{"formula": "ordered ZnS0.5Se0.5", "sg": "P-4m2", "xc": "PET-OMAD-S (machine-learned potential)", "elastic constant C44 [GPa]": 41.90, "Poisson's ratio (Hill average)": 0.307, "longitudinal speed of sound in a polycrystal [km/s]": 4.771, "transverse speed of sound in a polycrystal [km/s]": 2.519, "elastic Debye temperature [K]": 305.1}
{"formula": "Pb2HfZrO6", "sg": "P4/mmm", "case": "under 4 GPa pressure", "xc": "LDA", "calculated smallest direct gap [eV]": 2.359}
{"formula": "MoSi2-type FeAl2", "sg": "I4/mmm", "xc": "PET-OMat-S (machine-learned potential)", "energy of formation [eV per atom]": -0.36, "measured": "FeAl2 (P-1): formation enthalpy -81.59 kJ/mol, or -0.28187 eV/atom (298 K)"}
{"formula": "ScBiFe2O6", "sg": "R3", "case": "without spin polarization", "xc": "MS2", "remark": "doubtful: it includes the strain energy of another functional's geometry", "energy relative to the ferromagnetic start [meV per Fe atom]": 60.39}
{"formula": "Bi2WO6", "sg": "Cmce", "case": "-1% uniaxial strain along [001]", "xc": "PBEsol", "energy relative to the unstrained cell [meV/atom]": 0.882, "uniaxial stress, positive in tension [GPa]": -2.023}
{"formula": "wolframite-type ScTaO4", "xc": "r2SCAN+D3(BJ)", "energy relative to the P-4m2 structure [meV/atom]": -134.8}
{"formula": "ordered CdSe0.75S0.25", "sg": "Pm-3m", "case": "biaxially strained by +2% in the (001) plane", "xc": "PBEsol", "density [g/cm³]": 6.741, "mean distance to the nearest neighbour [Å]": 2.745, "shortest distance from Cd to its first shell of neighbours [Å]": 2.745, "longest distance from Cd to its first shell of neighbours [Å]": 2.839, "strain normal to the (001) plane [%]": -1.368}
{"formula": "RuAsSb", "sg": "Pmn21", "xc": "r2SCAN", "elastic Debye temperature [K]": 419.6}
{"formula": "FeB-type ZrSi", "xc": "PBE", "density [g/cm³]": 5.577, "mean distance to the nearest neighbour [Å]": 2.609, "lattice constant a [Å]": 7.018, "lattice constant b [Å]": 3.804, "lattice constant c [Å]": 5.323, "mean distance from the Zr site to its 7 nearest neighbours [Å]": 2.794, "measured": "density 5.56 g/cm³ (B27 orthorhombic), a = 6.993, b = 3.784, c = 5.3 Å (powder, Debye-Scherrer XRD, on the paper's own axes)"}
{"formula": "Ge2V2Te5", "sg": "P-3m1", "xc": "LDA", "net moment [μB per atom]": 0.45}
{"formula": "CsNaF2", "sg": "R-3m", "case": "+1.5% biaxial strain in the (0001) plane", "xc": "PBE", "mean electron mass [electron masses]": 0.45}
{"formula": "LiAg2", "sg": "Fd-3m", "case": "biaxially strained by +2% in the (001) plane", "xc": "PBE", "density of states within about 0.2 eV of the Fermi level [states/eV per atom]": 0.322, "energy relative to the unstrained cell [meV/atom]": 2.744, "mean in-plane stress, positive in tension [GPa]": 1.132}
{"formula": "TaVCN", "sg": "Pmm2", "case": "-1.5% [100] uniaxial strain", "xc": "rSCAN", "density of states within about 0.2 eV of the Fermi level [states/eV per atom]": 0.636}
{"formula": "SmPtSi3", "sg": "I4mm", "case": "-1.5% biaxial strain in the (001) plane, other dimensions held", "xc": "PBE", "mean distance to the nearest neighbour [Å]": 2.537, "shortest distance from Sm to its first shell of neighbours [Å]": 3.116, "longest distance from Sm to its first shell of neighbours [Å]": 3.409}
{"formula": "LiPdGaCl6", "sg": "P-31c", "xc": "PET-MAD-S 1.6 (machine-learned potential)", "lowest optical phonon at the zone centre (negative if imaginary) [cm⁻¹]": -73.62}
{"formula": "HfSiC2", "sg": "P3m1", "xc": "HSEsol", "calculated band gap [eV]": 1.44}
{"formula": "Li5NbO5", "sg": "C2/m", "xc": "PBEsol", "lattice constant a [Å]": 9.641, "lattice constant b [Å]": 4.007, "lattice constant c [Å]": 5.773, "density [g/cm³]": 3.264, "mean distance to the nearest neighbour [Å]": 1.954, "β of the conventional cell [°]": 108.7}
{"formula": "spinel CdGa2O4", "sg": "Fd-3m", "case": "+2% [110] uniaxial strain", "xc": "HSE06@PBE", "remark": "doubtful: the k-points may have missed a band edge, or a crossing of bands", "calculated band gap [eV]": 2.95, "measured": "unstrained CdGa2O4 (Fd-3m): band gap 3.5 eV (powder, diffuse reflectance)"}
{"formula": "ordered BeI1.25Br0.75", "sg": "P1", "xc": "HSE06@PBE", "calculated band gap [eV]": 5.32}
{"formula": "Pb2TiHfO6", "sg": "Amm2", "case": "under 3 GPa pressure", "xc": "PBE", "volume [Å³ per atom]": 13.4}
{"formula": "Cs2Rb2NBr", "sg": "Pm", "case": "constrained to the Cs2Rb2NCl lattice", "xc": "LDA", "remark": "doubtful", "density of states within about 0.4 eV of the Fermi level [states/eV per atom]": 0.198}
{"formula": "SnZrTi2O8", "sg": "Pmm2", "xc": "PW91", "calculated smallest direct gap [eV]": 2.312}
{"formula": "B1 HfN", "xc": "RPBE", "volume [Å³ per atom]": 12.0, "measured": "volume 11.53 Å³/atom (diffraction)"}
{"formula": "LiNbNCl", "sg": "P-6m2", "xc": "revPBE", "density of states within about 0.2 eV of the Fermi level [states/eV per atom]": 0.517}